crystal	symmetry	case	theory	remark	result	lab value
rhombohedral ScAgSe$_{2}$	R$\bar{3}$m, No. 166	temperature: 600, bands: hse06, carriers: electrons, doping: 19	AMSET without the carriers' screening of phonons (r²SCAN's bands fitted to HSE06's, with spin-orbit coupling)	-	Seebeck coefficient calculated with AMSET at 600 K and an electron concentration of 10¹⁹ cm⁻³ -534 uV/K; n-type PF_max at 600 K calculated with AMSET 17.7 μW/(cm K²); maximum figure of merit zT under electron doping at 600 K using an assumed lattice thermal conductivity 0.64	-
tetragonal HgLi$_{2}$Na$_{5}$	P4/mmm, No. 123	-	DFT (r2SCAN)	-	enthalpy of formation -0.09 eV per atom	-
Na2LiAlF6	P21/c	temperature: 300	Boltzmann equation in r²SCAN	-	r2SCAN direction-averaged lattice thermal conductivity κ$_{L}$ at 300 K 2.24 W/m·K; smallest principal value of the lattice thermal conductivity tensor at 300 K from the Boltzmann transport equation with r²SCAN 2.11 W/m·K; κ$_{ph}$ anisotropy ratio (max/min, 300 K, r2SCAN-BTE) 1.17; average relative linewidth ⟨Γ/ω⟩ at 300 K from the r2SCAN phonon Boltzmann equation 5.3 %; wave-like tunneling fraction of the lattice thermal conductivity at 300 K from the Boltzmann transport equation with r2SCAN 26 %	-
CaMgAg2	Fm-3m	-	DFT (r2SCAN)	-	magnetization M 0.00 Bohr magnetons per atom	-
tetragonal Sr$_{2}$PbO$_{4}$ (strontium orthoplumbate)	I4/mmm, No. 139	-	hybrid DFT (HSE06)	-	calculated energy band gap 2.64 eV	Sr2PbO4 (orthorhombic Pbam): band gap = 1.75 eV (powder, 300 K, UV-Vis diffuse reflectance)
monoclinic Sb$_{2}$TeS$_{2}$	P2$_{1}$/c, No. 14	-	r²SCAN+rVV10	-	calculated energy band gap 1.13 eV	-
monoclinic NiP$_{4}$	Pc, No. 7	-	DFT (r2SCAN)	-	magnetization M 0.00 Bohr magnetons per atom	-
Ba2ZnMoO6	P4/mmm	-	hybrid DFT (HSE06)	-	volume per atom 13.7 Å³ per atom	-
orthorhombic AuSrSeF	Cmme, No. 67	-	G0W0 with spin-orbit coupling	-	calculated energy band gap 2.00 eV	-
tetragonal BeK$_{3}$F$_{5}$	I4/mcm, No. 140	-	DFT (r2SCAN)	-	ε$_{inf}$ 1.97	-
beta-disilver telluride	P2$_{1}$/c, No. 14	-	r²SCAN+rVV10	-	theoretical density 8.45 g cm⁻³; energy relative to the most stable decomposition products -46 meV per atom; cohesive energy E$_{c}$ 3.03 eV per atom; electronic DOS g(E$_{F}$) 0.01 per eV per atom	density = 8.5 g/cm³ (hessite), cohesive energy = 2.82 eV per atom (heats of formation)
monoclinic Li$_{3}$ScB$_{2}$O$_{6}$	C2, No. 5	-	DFT (PBEsol)	without LO-TO splitting	highest optical phonon frequency at Γ 1230 1/cm	-
Ca4Ni3C5	C2/m	-	r²SCAN+rVV10	-	highest plasma frequency ω$_{p}$ in any direction 2.18 eV; plasma frequency ratio (largest/intermediate) 1.4	-
Pd3Tl2Te2	R-3m	-	DFT (r2SCAN)	-	magnetization M 0.00 Bohr magnetons per atom	-
KNaCl2	R-3m	-	the Bethe-Salpeter equation (on r²SCAN's bands)	-	E$_{b}$^BSE (lowest singlet exciton) 1.068 eV; first bright exciton energy above S$_{1}$ 0.000 meV; splitting between the lowest singlet and the first non-dark singlet 0.000 meV; total oscillator strength of the lowest bright exciton 3.73 per nm³; oscillator strength f of the lowest-energy bright exciton, maximized over light polarization 11.2 per nm³; ΔE$_{ST}$ 147.3 meV	-
rhombohedral CaHfH$_{12}$P$_{6}$O$_{12}$	R$\bar{3}$, No. 148	-	DFT (r2SCAN)	-	theoretical density 2.53 g cm⁻³; cohesive energy E$_{c}$ 4.37 eV per atom	-
Zr4CuSi	I422	-	DFT (r2SCAN)	-	magnetization M 0.00 Bohr magnetons per atom	-
KBiSe2	R-3m	-	r²SCAN+rVV10	-	theoretical density 5.62 g cm⁻³; energy relative to the most stable decomposition products -66 meV per atom; cohesive energy E$_{c}$ 3.15 eV per atom	-
orthorhombic TiZr$_{2}$NaN$_{4}$	Cmmm, No. 65	-	DFT (r2SCAN)	-	calculated energy band gap 0.00 eV	-
triclinic CsSiPTe	P$\bar{1}$, No. 2	-	r²SCAN+rVV10	-	enthalpy of formation -0.56 eV per atom	-
beta-cadmium(II) oxalate	-	-	DFT (r2SCAN)	-	calculated energy band gap 3.83 eV	-
cubic CCl$_{4}$ (carbon tet)	I$\bar{4}$3m, No. 217	-	rev-vdW-DF2	-	magnetization M 0.00 Bohr magnetons per atom	-
trigonal SbAsTe$_{3}$	P$\bar{3}$m1, No. 164	-	rev-vdW-DF2	-	enthalpy of formation -0.04 eV per atom	-
hexagonal Sn$_{4}$Ni$_{8}$ScTm$_{3}$	P$\bar{6}$m2, No. 187	-	DFT (r2SCAN)	4f levels left out	calculated energy band gap 0.00 eV	-
hexagonal Be$_{5}$Zr	P6/mmm, No. 191	-	DFT (r2SCAN)	-	r2SCAN electron-phonon resistivity at 300 K in the lowest-resistivity direction 30.42 μΩ-cm; maximum-to-minimum directional resistivity ratio from the r²SCAN functional 1.04; ρ$_{ph}$(77 K) from Ziman's formula with r2SCAN 3.32 μΩ-cm; r2SCAN relative temperature coefficient of the electron-phonon resistivity, d(ln ρ)/dT, at 300 K 0.44 % per K; τ$_{Drude}$(300 K) 12.2 fs; r2SCAN plasma frequency 3.59 eV	-
Sr8H8I5Br3	P4mm	-	r²SCAN+rVV10	-	magnetization M 0.00 Bohr magnetons per atom	-
orthorhombic AlLi$_{2}$	Cmcm, No. 63	-	DFT (r2SCAN)	-	minimum plasma energy over polarizations 3.41 eV; planar-surface α$_{s}$ 44 %; localized surface plasmon resonance quality factor −ε$_{1}$/ε$_{2}$ at 300 nm 1.26; optical reflectance for 300 nm light 68 %; visible light transmittance of a film 10 nm thick 20 %	-
monoclinic BeSr$_{2}$O$_{3}$	C2/m, No. 12	-	DFT (r2SCAN)	-	theoretical density 4.87 g cm⁻³; cohesive energy E$_{c}$ 5.60 eV per atom	-
hexagonal PtBa$_{2}$K$_{2}$	P6$_{3}$/mmc, No. 194	wavelength: 633, thickness: 10	DFT (r2SCAN)	-	CIELAB yellow-blue coordinate b* 14; chroma √(a*² + b*²) 35; planar-surface α$_{s}$ 46 %; light transmittance τ$_{v}$ for a 10-nm-thick layer 83 %; width of the spectral range with hyperbolic behavior 0.00 eV	-
tetragonal Bi$_{2}$Co$_{2}$NbSc	I$\bar{4}$2d, No. 122	-	r²SCAN+rVV10	-	conduction-band effective mass 1.41 m_e	-
BaMg3Rh2	P4/nmm	-	DFT (r2SCAN)	-	magnetization M 0.04 Bohr magnetons per atom	-
Ta3Co2Ru4B6	P1	-	DFT (r2SCAN)	-	enthalpy of formation -0.52 eV per atom	-